Computed values

When perovskite barium zirconium trisulfide (space group #62) (structure relaxed with r2SCAN+rVV10) is calculated with G₀W₀@HSE06, the computed least direct gap is 2.24 eV. When it is measured, the band gap is 1.92 eV (single crystal, 295 K, band-to-band photoluminescence).
We ran PBE0 on alpha-manganous sulfate and found that its computed least direct gap is 6.94 eV.
We ran HISS on defect chalcopyrite CdIn2Te4 (space group I-4) (on the r2SCAN+rVV10 structure) and found that its computed least direct gap is 1.95 eV. When it is measured, the smallest direct gap is 1.25 eV.
We ran an optimally tuned hybrid on ZnTm2S4 (space group #62) (r²SCAN-relaxed geometry) (remark: 4f levels left out) and found that its computed least direct gap is 4.03 eV. When ZnTm2S4 (Pnma) is measured, the band gap is 3.6 eV (olivine type).